| Crystal | Symmetry | Case | measured | Functional | Remark | Result |
|---|---|---|---|---|---|---|
| cubic Laves phase Cr₂Nb | - | - | a = 6.99 Å (MgCu2 type) | r²SCAN0 | - | unit-cell parameter a 7.296 Å |
| millerite (nickel(II) sulfide) | - | - | - | PBEsol | - | magnetic moment per atom 0.00 Bohr magnetons per atom |
| Cr | Im-3m | - | - | BLYP | in its own antiferromagnetic order | magnetic moment per atom 0.00 Bohr magnetons per atom |
| chlorargyrite (silver chloride) | - | - | volume = 21.33 Å³/atom (diffraction) | LDA | - | volume per atom 19.2 Å³ per atom |
| barium zinc pyrophosphate (BaZnP₂O₇) | P1̄, No. 2 | - | - | PBEsol | - | ΔHf -2.47 eV per atom |
| lacunar spinel V₄GaSe₈ | F4̄3m, No. 216 | - | volume = 20.02 Å³/atom (diffraction) | vdW-DF3-opt2 | - | volume per atom 20.0 Å³ per atom |
| W₅B₂₁ | P6₃/m, No. 176 | - | - | MS2 | - | ΔHf -0.19 eV per atom |
| FeSi-type osmium monosilicide | P2₁3, No. 198 | - | volume = 13.22 Å³/atom (diffraction) | rev-vdW-DF2 | - | volume per atom 13.7 Å³ per atom |
| calcite calcium carbonate | R3̄c, No. 167 | - | - | LAK | - | theoretical E_gap 5.82 eV |
| cesium hexafluorohafnate (Cs₂HfF₆) | P3̄m1, No. 164 | - | - | r²SCANh | - | NAC-corrected ω_max at Γ 587 cm⁻¹ |
| triclinic CuWO4 | P-1 | on the r2SCAN structure | band gap = 2.25 eV | r²SCAN+DMFT on the frontier bands at 600 K, paramagnetic | - | theoretical E_gap 2.00 eV |
| InGdBa₂Se₅ | Cmc2₁, No. 36 | - | - | HSE06 | in its own antiferromagnetic order | magnetic moment per atom 0.00 Bohr magnetons per atom |